Computed values

When orthorhombic HfTi$_2$VO$_8$ (C222) (under biaxial strain of -0.8% in the (100) plane) is calculated with HSE06, the calculated band gap is 2.51 eV. We ran evGW@r2SCAN on tetragonal Mg$_2$AgAlTe$_4$ (I$\bar{4}$2m) (under biaxial strain of -1% in the (100) plane) and found that its calculated band gap is 3.31 eV. We ran HSE06 on tetragonal LaCr$_{12}$ (I4/mmm) and found that its calculated band gap is 0.00 eV. When Cu6Pb (R-3m) is calculated with HSE06, the calculated band gap is 0.00 eV. We ran DD-r2SCANH on dolomite CaMgC2O6 (R-3) and found that its calculated band gap is 9.77 eV. We ran HSE12 on trigonal Co$_2$Al$_3$ (P$\bar{3}$m1) and found that its calculated band gap is 0.00 eV. When tetragonal AuIn$_5$S$_4$Se$_4$ (P$\bar{4}$2m) is calculated with M06, the calculated band gap is 1.70 eV. When tetragonal ordered Sn$_{0.625}$Ge$_{0.375}$O (I4mm) is calculated with TM, the calculated band gap is 0.55 eV. When Rb2TeBr2Cl2I2 (C2/m) (-3% uniaxial strain along [010]) is calculated with TASK, the calculated band gap is 2.60 eV. When monoclinic VNi$_5$ (C2/m) is calculated with HSE06, the calculated band gap is 0.00 eV. When Ir3PtPd3Al (C2/c) (on the lattice of Ni3PtPd3Al) is calculated with r2SCAN, the calculated band gap is 0.00 eV. When 1T-VTe2 (P-3m1) (spins ferromagnetic) is calculated with r2SCAN+D3(BJ), the calculated band gap is 0.00 eV. When monoclinic SrAg$_2$GeS$_2$Se$_2$ (C2) is calculated with HSE06, the calculated band gap is 1.15 eV. When antipolar orthorhombic ZrO$_2$ (under biaxial strain of +0.8% in the (001) plane) is calculated with r2SCANh, the calculated band gap is 5.06 eV. As measured, unstrained ZrO2 (P21/c) has a band gap of 5.5 eV. When rhombohedral ordered Mg$_{0.2}$Zn$_{0.8}$S$_{0.2}$Se$_{0.8}$ (R3m) is calculated with rVV10, the calculated band gap is 1.24 eV. We ran DD-r2SCANH on BN (Fmm2) and found that its calculated band gap is 5.95 eV. In the lab, BN (hexagonal, P63/mmc) shows a band gap of 5.97 eV (single crystal). We ran r2SCAN on Y6AsP4Bi (C2/m) (-0.8% uniaxial strain along [001]) and found that its calculated band gap is 0.00 eV. When coesite (SiO$_2$) (under biaxial strain of -0.8% in the (010) plane) is calculated with PBEsol, the calculated band gap is 5.63 eV. Measurements on unstrained SiO2 (quartz, P3121) find a band gap of 9.0 eV (approximate). We ran SCAN+rVV10 on monoclinic CdGePAs (Cc) and found that its calculated band gap is 0.47 eV. We ran HSE06 on monoclinic BeCuGaS$_3$ (Cc) and found that its calculated band gap is 2.98 eV. When tetragonal Hf$_3$VCo$_4$ (P4/mmm) (under biaxial strain of +2% in the (001) plane) is calculated with HSE06, the calculated band gap is 0.00 eV. When triclinic Fe$_3$As$_2$O$_8$ (P$\bar{1}$) (under biaxial strain of -1% in the (001) plane) is calculated with r2SCAN, the calculated band gap is 0.49 eV. When monoclinic ScMg$_5$ (Cm) (at a pressure of 1 GPa) is calculated with OFR2, the calculated band gap is 0.00 eV. We ran HSE06 on B4PAsSb2 (Pmm2) and found that its calculated band gap is 0.89 eV.